At the DFT (r2SCAN) level, CoFe (P-6m2) shows a V/N of 11.5 Å³/atom. In experiments on CoFe (Pm-3m), the volume is 11.66 Å³/atom (diffraction). According to MACE-MPA-0 (machine-learned potential), intermetallic Co3PdCu2 (P3m1) has a c44 of 68.03 GPa, a ν_H of 0.292, a speed of sound (longitudinal, polycrystalline) of 5.358 km s⁻¹, a polycrystalline transverse sound velocity of 2.904 km s⁻¹ and a θ_D from elastic constants of 419.2 K. According to DFT-LDA, intermetallic La2Mg3Cd5 (Amm2) (remark: doubtful: it includes the strain energy of another functional's geometry) has a ΔH_f of -0.17 eV/atom. According to WC, ScBN2 (R3m) has a V/N of 9.8 Å³/atom.